Calculated properties

Q: What does r²SCAN+U give for Fe7TiO12 (R-3m) (remark: the magnetic order is undecided)?
A: The maximum local moment m_max is 3.99 Bohr magnetons, the μ_0M_s is 0.54 T, the Fermi-level spin polarization magnitude is 100 % and the lowest energy among non-FM spin configurations, referenced to FM is -142 meV per magnetic atom.

Task: estimate the r²SCAN result for MnP-type ruthenium monophosphide.
Answer: mean atomic volume 13.5 Å³ per atom

Task: estimate the HSE result for PdIn2Se4 (C2/m).
Answer: theoretical bandgap energy 1.17 eV

Q: What does r²SCAN+U give for K2MnO3 (Imma)?
A: The mass per unit volume is 3.17 g/cm³.
Measurements on K2MnO3 (phase not stated) find a density of 3.071 g/cm³ (298 K).

Task: estimate the r²SCAN result for MnCuGe (R3m).
Answer: K_0 96 GPa

Q: What does r²SCAN give for Ba2Cu2CdS4 (P-4m2)?
A: The ΔH_f is -1.30 eV per atom.

Q: What does r²SCAN+rVV10 give for NaHfON (R3m)?
A: The mean atomic volume is 12.4 Å³ per atom.

Task: estimate the r²SCAN result for NaGeB3 (Cmcm).
Answer: magnetic moment per atom 0.00 μ_B/atom

Task: estimate the r²SCAN result for Tl2Mn3Se6 (C2/m).
Answer: mass per unit volume 6.38 g/cm³, E_compound − E_competing phases 4 meV/atom, cohesive energy 3.31 eV per atom and total DOS at the Fermi energy 0.37 per eV per atom

Task: estimate the GGA-PBE result for Ta5AlGe2 (I4/mcm).
Answer: mass per unit volume 13.26 g/cm³, E_compound − E_competing phases -13 meV/atom, cohesive energy 6.78 eV per atom and total DOS at the Fermi energy 0.70 per eV per atom

Task: estimate the r²SCAN result for NaLi2YP2 (P-3m1).
Answer: K_0 49 GPa

Task: estimate the HSE result for dicalcium magnesium disilicate (C2/c).
Answer: mean atomic volume 13.1 Å³ per atom
When Ca2MgSi2O7 (P-421m) is measured, the volume is 12.81 Å³/atom (diffraction).

Q: What does r²SCAN+rVV10 give for Mn5Be4Ga3 (P4/mmm)?
A: The maximum local moment m_max is 3.04 Bohr magnetons, the μ_0M_s is 0.25 T, the Fermi-level spin polarization magnitude is 17 % and the lowest energy among non-FM spin configurations, referenced to FM is -39 meV per magnetic atom.

Q: What does r²SCAN give for ScTiSiP (Cmcm)?
A: The K_0 is 120 GPa.

Q: What does r²SCAN give for NbCo2Rh5 (P4/mmm)?
A: The ΔH_f is -0.24 eV per atom.

Task: estimate the r²SCAN result for Mn2Ni4AlSn (P4/mmm).
Answer: magnetic moment per atom 1.20 μ_B/atom